Computed values

* MoW₇N₈ (Imm2, No. 44): r2SCAN meta-GGA E_form -0.30 eV/atom
* hexagonal C40 titanium disilicide: TM E_form -0.73 eV/atom [experiment: TiSi2 (Fddd): formation enthalpy = -160 kJ/mol (mass spectrometry)]
* AgAuCu₄Ga₂Te₈ (Imm2, No. 44): BEEF-vdW (remark: doubtful: it includes the strain energy of another functional's geometry) E_form -0.13 eV/atom
* Rb4KI5 (I4/mmm): vdW-DF-cx (remark: doubtful: it includes the strain energy of another functional's geometry) E_form -1.76 eV/atom
* BaLa8Ir4 (C2/m): HSE06 hybrid DFT (remark: doubtful: it includes the strain energy of another functional's geometry) E_form -0.62 eV/atom
* L21 DyAg₂In: rMS-RPBEl E_form -0.33 eV/atom
* Zr₅Ti₂N₇ (I4/mmm, No. 139): r2SCAN meta-GGA E_form -1.90 eV/atom
* Ni₃CuAl₆ (P3m1, No. 156): DFT-LDA E_form -0.57 eV/atom